Formula  Space group  System  Functional  Remark  Result  experiment
SrLaSi2  Pmc21  -  MACE-MPA-0 (machine-learned potential)  -  bulk modulus 53 GPa  -
orthorhombic CsPbBr3  Pnma  -0.8% uniaxial strain along [001]  r²SCAN  without LO-TO splitting  highest phonon wavenumber at q = 0 (without LO–TO splitting) 149 cm⁻¹  -
B6Sb5P  P31m  +1.5% [11-20]/[0001] shear strain  GGA-PBEsol  -  lowest optical-branch frequency at the BZ center (negative for an imaginary mode) 97.61 cm⁻¹  -
B4 magnesium selenide  -  (11-20) biaxial strain, ε = +3.6%  r²SCAN  -  ΔE vs. the undeformed cell 16.45 meV/atom; avg. in-plane stress (+ = tension) 2.852 GPa  -
NiAs-type baria  -  uniaxial [1-100] strain of -1.2%  r²SCAN  -  average transverse strain 0.392 %  -
Ru2Co  C2/c  -  r²SCAN  -  density 11.45 g cm⁻³; average nearest-neighbor distance 2.581 Å; unit-cell parameter a 7.881 Å; lattice parameter b 4.564 Å; unit-cell parameter c 4.991 Å; interaxial angle β in the conventional cell 122.4 °  -
Ge2SSe3  Cm  -  LDA  -  effective mass of electrons 0.51 mₑ  -
RbBeCl3  Cmc21  -  r²SCAN  -  V/N 27.1 Å³/atom  -
GaAl2PAs2  P3m1  -  GGA-PBEsol  -  bulk modulus 76 GPa  -
Ta2WB6  R-3m  -  HSE  -  bulk modulus 317 GPa  -
ZrIrAuZn  I-4m2  -  HSE  -  DOS within ~0.2 eV of E_F 0.127 states/eV per atom  -
Cu3SbS4  P-43m  -  revTPSS  -  formation energy -0.12 eV atom⁻¹  Cu3SbS4 (I-42m): formation enthalpy = -248 kJ/mol, or -0.321 eV/atom (powder, 298 K, EMF)
SrCuAsF  P4/nmm  -  r²SCAN  -  formation energy -1.96 eV atom⁻¹  -
Ag2CuGeS4  I-4  -  r²SCAN  -  V/N 20.7 Å³/atom  -
magnesium dioxide  Pa-3  (001) biaxial strain, ε = -3%  HSE  -  density 3.453 g cm⁻³; average nearest-neighbor distance 1.644 Å; smallest first-neighbour distance of oxygen 1.452 Å; first-shell O bond distance (max.) 1.452 Å; out-of-plane strain normal to (001) 1.946 %  unstrained MgO2 (Pa-3): density = 3.3 g/cm³
ScRhZn3Cd  R3m  -  GGA-PBEsol  -  V/N 15.3 Å³/atom  -
LaAuSn  F-43m  -  GGA-PBEsol  without LO-TO splitting  highest phonon wavenumber at q = 0 (without LO–TO splitting) 139 cm⁻¹  -
ScIn3Ga2N6  P3m1  -  MACE-MPA-0+D3(BJ) (machine-learned potential)  without LO-TO splitting  highest phonon wavenumber at q = 0 (without LO–TO splitting) 645 cm⁻¹  -
CaSnS2  P4/nmm  initial symmetry P21/m  vdW-DF3-opt2  -  formation energy -1.44 eV atom⁻¹  -
GeSi4C5  I-4  -  HSEsol  -  calculated energy band gap 2.26 eV  -
SrAg2PbS4  I-42m  +1.5% [100] uniaxial strain, lateral dimensions fixed  GGA-PBEsol  -  DOS within ~0.2 eV of E_F 0.549 states/eV per atom; ΔE vs. the undeformed cell 2.006 meV/atom; uniaxial stress (tension positive) 1.827 GPa  -
La4CuIn  P4/mmm  -  BEEF-vdW  doubtful  DOS within ~0.2 eV of E_F 1.645 states/eV per atom  -
K2ThCu2S4  C2/m  +1.5% equibiaxial strain in (100), other strain components zero  CAM-B3LYP+SOC  -  calculated minimum direct energy gap 4.936 eV  unstrained K2ThCu2S4 (C2/m): optical gap = 2.17 eV (at an unstated temperature, by optical spectroscopy)
YScPtPd  F-43m  -  GGA-PBEsol  -  formation energy -1.01 eV atom⁻¹  -